Cs2CdSnCl6 [Fm-3m] / r2SCAN / cell volume per atom: 32 Å³ per atom
Ag3BiS4 [I-42m] / PBEsol / cell volume per atom: 24 Å³ per atom
ordered Ba0.75Ca0.25Te [Cmmm], (001) in-plane biaxial strain of +1% / mBEEF / cell volume per atom: 42 Å³ per atom
SrO4Cl2 [Ccce] / PET-OMAD-S+D3(BJ) (machine-learned potential) / cell volume per atom: 15 Å³ per atom; vs measured: volume = 16.28 Å³/atom (293 K, diffraction)
Nb2O5 [P21/m] / r2SCAN+D3(BJ) / cell volume per atom: 12 Å³ per atom; vs measured: Nb2O5 (C2/c): volume = 11.91 Å³/atom (diffraction)
Ta3WSi2 [Fmm2] / r2SCAN+SOC / cell volume per atom: 16 Å³ per atom
Ca2Rh3Sb [R-3m] / PBEsol / cell volume per atom: 19 Å³ per atom
ScSi [Pnma] / TPSS / cell volume per atom: 18 Å³ per atom
SiP [R-3m] / MACE-MPA-0+D3(BJ) (machine-learned potential) / cell volume per atom: 20 Å³ per atom; vs measured: SiP (Cmc21): volume = 20.64 Å³/atom (293 K, diffraction)
La3Tl3S3TeSe2 [Cm] / r2SCAN+rVV10 / cell volume per atom: 31 Å³ per atom
Na2InSbI6 [R3] / HSE06 / cell volume per atom: 42 Å³ per atom
1T-SnSe2 [P-3m1] / LDA (remark: doubtful: it relaxed to a cell whose proportions differ from the given one's by over 8%) / cell volume per atom: 25 Å³ per atom; vs measured: volume = 25.73 Å³/atom (diffraction)
WRu3N4 [P3m1] / PET-OMat-S (machine-learned potential) / cell volume per atom: 11 Å³ per atom
ordered In0.25Ga0.75P0.25Sb0.75 [Pmm2] / HSE06 / cell volume per atom: 28 Å³ per atom
Cd3In [Pm-3m] / r2SCAN / cell volume per atom: 23 Å³ per atom
B1 AlN, (110) in-plane biaxial strain of -1% / LDA / cell volume per atom: 8 Å³ per atom; vs measured: unstrained AlN (P63mc): volume = 10.43 Å³/atom (diffraction)
VNi2Ga [Fm-3m] / PET-OMAD-S (machine-learned potential) / cell volume per atom: 12 Å³ per atom; vs measured: volume = 12.23 Å³/atom (diffraction)
ordered In0.2Al0.8As0.2Sb0.8 [R3m], -0.75% [11-20] uniaxial strain / r2SCAN / cell volume per atom: 29 Å³ per atom
AuGaSe2 [I-42d] / SCAN / cell volume per atom: 24 Å³ per atom
ordered In0.5Ga0.5S [R3m], (0001) in-plane biaxial strain of -3% / SevenNet-l3i5+D3(BJ) (machine-learned potential) / cell volume per atom: 23 Å³ per atom
MgMnTeO6 [P312] / SevenNet-l3i5 (machine-learned potential) (remark: not the ground state) / cell volume per atom: 11 Å³ per atom
Rb2PdF2Br2 [Pmm2] / TM / cell volume per atom: 27 Å³ per atom
HfS3 [P21/m], -1.5% [010] uniaxial strain / rev-vdW-DF2 / cell volume per atom: 20 Å³ per atom
MnSn [P6/mmm] / HSE06 (remark: doubtful) / cell volume per atom: 23 Å³ per atom